According to r²SCAN+U, delafossite CoPdO2 (R-3m) has an incompressibility of 228 GPa. In experiments on it, the bulk modulus is 224 GPa (delafossite, 3rd-order Birch-Murnaghan fit, high-pressure XRD).
According to RPBE, CeB6 (Pm-3m) has an average volume per atom of 10.2 Å^3/atom. In the lab, it shows a volume of 10.12 Å³/atom (165 K, diffraction).
According to r²SCAN0, Zn3P2S8 (P-4n2) has a theoretical lowest direct bandgap of 4.47 eV. As measured, it has a band gap of 3.12 eV (optical).
At the PBE0 level, delafossite CuGaO2 (R-3m) (remark: the highest polar mode's) shows a frequency of the q = 0 transverse optical mode of 626 cm⁻¹.